Simulation summary

formula	space group	system	functional	result	lab value
Ba2BiSb2	Immm	-	HSE	volume 36.8 Å³/atom	volume = 36.55 Å³/atom (293 K, diffraction)
CoAlGe	P4/nmm	-	GGA-PBEsol	formation energy -0.38 eV/atom	-
HgMgSe2	Pmc21	biaxially strained by +3.6% in the (001) plane	vdW-DF3-opt1	volume 28.8 Å³/atom	-
InAuI2	C2/m	+1% strain applied along the [100] axis	B1WC	calculated smallest direct gap 1.862 eV	-
half-Heusler TaFeSb	-	-	GGA-PBEsol	hole mass (harmonic mean over directions) 0.927 m_e; shear modulus (Hill average) 95.82 GPa; Young's modulus (Hill average) 246.7 GPa; elastic constant C11 357.4 GPa; elastic constant C12 111.2 GPa	-
Cd4HgSeTe4	R3m	-	r²SCAN	hole mass (harmonic mean over directions) 0.132 m_e	-
SnSi3	P-3m1	+1.5% uniaxial strain along [0001]	r²SCAN	mean transverse strain -0.211 %	-
RhPdCuAl	F-43m	biaxially strained by +3% in the (111) plane	GGA-PBEsol	lowest optical phonon at the zone centre (negative if imaginary) 153.4 cm⁻¹	-